TiSn2S6 (P-3m1), on the lattice of TiSn2Se6; r2SCAN+rVV10; theoretical E_g (direct): 0.750 eV
rutile GeO2 (P42/mnm), -3% uniaxial strain along [001]; HSE06@PBE; theoretical energy band gap: 3.55 eV; vs lab value: unstrained GeO2 (rutile, P42/mnm): band gap 4.6 eV (single crystal, spectroscopic ellipsometry)